Calculated properties

Formula, Space group, System, Functional, Remark, Calculated energy gap [eV], measured
SrZnAl2S5, I4/mcm, -, r2SCAN, -, 1.7, -
Ag18Au4Cd16Zn11S10, P-4m2, -, HSE06, -, 0.0, -
K2HgSn, "P6_3/mmc, #194", -, HSE06 with spin-orbit coupling, -, 0.4, -
CdZnS2, "Pna2_1, #33", -, HSE06, -, 2.7, -
Ag2BiXeF11, "C2/c, #15", -, HSE06, -, 1.3, -
MgGaCl3, "R3c, #161", -, r2SCAN, -, 4.4, -
YScAl2O6, "C2/c, #15", -, r2SCAN, -, 5.2, -
Hg3BeS4, "P2/c, #13", -, r²SCAN+rVV10, -, 1.4, -
CoSiTe4, P2/m, -, HSE06+D3, -, 0.0, -
Ba2V3(BF4)F18, R3, start: r²SCAN, GW (G₀W₀@r²SCAN), -, 8.0, -
CuIn5S8, "F-43m, #216", -, HSE06, -, 1.1, "CuIn5S8 (alloy, Fd-3m): band gap = 1.3 eV (optical absorption)"
Er2MoO5, "P4/m, #83", -, HSE06, 4f levels left out, 1.4, -
LiMg2Si4N7, "P2_1, #4", -, HSE06, -, 5.8, -
ZrGe7, "Cmcm, #63", -, r2SCAN, -, 0.0, -
CoInTeO5, "P2_1/c, #14", -, r²SCAN+U+rVV10, -, 1.6, -
Li2Ba4Hf5Ta6O23, P-3m1, -, HSE06, -, 1.1, -
lithium borocarbide, "P-6m2, #187", -, HSE06, -, 0.0, -
Cs3Au3Bi2, "Cmce, #64", -, r2SCAN, -, 1.3, -
Ti3Mn3Si2As, "P-62m, #189", -, r2SCAN, -, 0.0, -
Mg4TiN4, "P-1, #2", -, HSE06, -, 2.8, -
gadolinium zirconate pyrochlore, -, -, HSE06, -, 4.6, -
gallium vanadate, "I-4, #82", -, HSE06, -, 5.0, -
Cd2SbAs, "Pca2_1, #29", -, HSE06+D3, -, 0.5, -
chalcopyrite AgAlS2, I-42d, -, r²SCANh, -, 3.2, band gap = 3.13 eV (chalcopyrite)
VSi3C3H2S2, "P3m1, #156", -, r2SCAN, -, 0.0, -
Al2Si2O7, "C2/m, #12", -, HSE06, -, 7.3, -
MoMn, "Fd-3m, #227", -, r2SCAN, -, 0.0, -
Ir2SiO6, "P2_1, #4", -, r2SCAN, -, 0.0, -
perovskite TbVO3, "Pnma, #62", -, HSE06, 4f levels left out, 2.3, -
Cd2Zn5Fe2S10, "P-4, #81", -, HSE06, -, 1.9, -
Li4NbO5, "P-1, #2", -, HSE06, -, 2.1, -
Sn2B2O7, C2/m, -, DD-r²SCANH with spin-orbit coupling, -, 5.3, -